zinc-blende aluminum arsenide in F-43m ((110)-plane biaxial strain: -0.75%) was studied in PET-OMat-S (machine-learned potential), where its volume equals 23.3 Å³/atom. In the lab, unstrained AlAs (F-43m) shows a volume of 22.67 Å³/atom (diffraction).
Within r²SCAN, Hg6S5Te in P3m1 is found to have a density of 7.501 g/cm³, a mean distance to the nearest neighbour of 2.589 Å, a lattice constant a of 4.264 Å, a lattice constant c of 20.97 Å and a mean distance from the Hg site to its 4 nearest neighbours of 2.618 Å.
Within GGA-PBEsol, MoWNbC3 in Cm is found to have a lowest optical phonon at the zone centre (negative if imaginary) of 193.7 cm⁻¹, an electron-phonon coupling constant λ of 0.439 and an electrons' mean free path at 300 K of 5.607 nm.
GaNaSe2O8 in C2/m (constrained to the AgGaSe2O8 lattice) was studied in r²SCAN (remark: without LO-TO splitting), where its highest zone-center phonon frequency equals 987 cm-1.
Within PET-OMat-S (machine-learned potential), AgHf4N2S in P-6m2 is found to have a shear modulus (Hill average) of 78.18 GPa, a Young's modulus (Hill average) of 200.1 GPa, an elastic constant C11 of 257.1 GPa, an elastic constant C12 of 85.52 GPa, an elastic constant C13 of 109.5 GPa and an elastic constant C33 of 240.0 GPa.
Within GGA-PBEsol, Hf4Sb3AsBi4 in I4mm is found to have a calculated band gap of 0.00 eV.
Mg2CaNP in P4/mmm was studied in MS2, where its formation energy equals -0.88 eV/atom.
Within HISS, SrRu2GeAs in I4mm (+1% biaxial strain in the (001) plane) is found to have a volume of 19.0 Å³/atom.
Rh4Ti2SiGe in Cmmm (under biaxial strain of +1.5% in the (001) plane, other dimensions fixed) was studied in DFT-LDA, where its density of states within about 0.2 eV of the Fermi level equals 0.482 states/eV per atom.
Within TM, Ga3BN2P2 in P3m1 (constrained to the Al3BN2P2 lattice) is found to have a density of states within about 0.2 eV of the Fermi level of 0.054 states/eV per atom.
Pb3Co2Mn in Cmmm was studied in SevenNet-l3i5 (machine-learned potential), where its volume equals 19.8 Å³/atom.
BiBa2Li2As in P-6m2 was studied in GGA-PBEsol (remark: doubtful), where its mean electronic relative permittivity equals 11.29, its lattice thermal conductivity along the c axis at 300 K equals 1.072 W/(m K) and its long-wavelength refractive index (mean over directions) equals 3.359.
Within optB88-vdW, Cu3PtRh2 in Amm2 is found to have a formation energy of 0.03 eV/atom.
Within r²SCAN, MgCdS2 in R3m is found to have a volume of 24.0 Å³/atom.
PbInS3 in P-31m was studied in DFT-LDA, where its volume equals 26.7 Å³/atom.
Ta2W3Ru4 in P-3m1 (on the lattice of Ta2W3Mo4) was studied in AM05 (remark: doubtful), where its density of states within about 0.2 eV of the Fermi level equals 1.189 states/eV per atom.
Sr6AsN in C2/m (uniaxial ε_[100] = -3%, ε⊥ = 0) was studied in r²SCAN, where its mean distance to the nearest neighbour equals 2.694 Å, its shortest distance from N to its first shell of neighbours equals 2.606 Å and its longest distance from N to its first shell of neighbours equals 2.679 Å.
YKS2 in P-3m1 was studied in HSE, where its calculated band gap equals 3.44 eV. Experiment gives YKS2 (R-3m) a band gap of 4.01 eV (doped, band edge in photoluminescence excitation).
β-zirconium monosilicide in Cmcm (uniaxial strain ∥ [010]: -1.2%) was studied in GGA-PBEsol (remark: doubtful), where its mean Fermi velocity equals 4.679 10⁵ m/s.
BaPdAs in P-6m2 was studied in GGA-PBEsol, where its bulk modulus equals 68 GPa.
Within r²SCAN+SOC, OsNb11 in Immm is found to have a density of states within about 0.4 eV of the Fermi level of 1.080 states/eV per atom.
Within r²SCAN+rVV10, orthorhombic tridymite (SiO2) in C2221 (+0.5% biaxial strain in the (001) plane) is found to have a volume of 14.4 Å³/atom. Experiment gives unstrained SiO2 (C2221) a volume of 15.08 Å³/atom (diffraction).
Al4MgSr in P6/mmm was studied in PBEsol+D3, where its density of states within about 0.2 eV of the Fermi level equals 0.504 states/eV per atom.
Ni3Rh in I4/mmm (constrained to the CoNi3 lattice) was studied in r²SCAN (remark: without LO-TO splitting), where its highest zone-center phonon frequency equals 324 cm-1.
In3Hg2CdSb3Te3 in Cm was studied in MACE-MPA-0 (machine-learned potential), where its lowest optical phonon at the zone centre (negative if imaginary) equals 25.14 cm⁻¹.
lithium phosphate in I-42m was studied in r²SCAN+D3(BJ) (remark: doubtful: it includes the strain energy of another functional's geometry), where its formation energy equals -2.62 eV/atom. Measurements on Li3PO4 (phase not stated) find a formation enthalpy of -2095.8 kJ/mol, or -2.7152 eV/atom (298.15 K).
tantalum digermanide in P6222 (under +2.25% shear between [0001] and [1-100]) was studied in r²SCAN (remark: without LO-TO splitting), where its highest zone-center phonon frequency equals 250 cm-1.
Within PET-MAD-S 1.6 (machine-learned potential), ordered AlP0.4Sb0.6 in C2 is found to have a formation energy of -0.40 eV/atom.
Ta3Te in Pm-3n was studied in GGA-PBEsol, where its density of states within about 0.2 eV of the Fermi level equals 0.532 states/eV per atom, its shear modulus (Hill average) equals 91.64 GPa, its Young's modulus (Hill average) equals 237.8 GPa, its elastic constant C11 equals 344.1 GPa, its elastic constant C12 equals 121.3 GPa and its elastic constant C44 equals 80.40 GPa.
chalcopyrite zinc germanium phosphide in I-42d ((110)-plane biaxial strain: +1%) was studied in GGA-PBEsol (remark: doubtful), where its mean electronic relative permittivity equals 12.45 and its long-wavelength refractive index (mean over directions) equals 3.529. Experimentally, unstrained ZnGeP2 (chalcopyrite, I-42d) has an electronic permittivity of 10.07 and a refractive index of 3.09.
In3Ga3As4P2 in P3m1 was studied in GGA-PBEsol, where its calculated band gap equals 0.00 eV.
Within HSE, Al2Ga3P2Sb3 in R3m is found to have a formation energy of -0.36 eV/atom.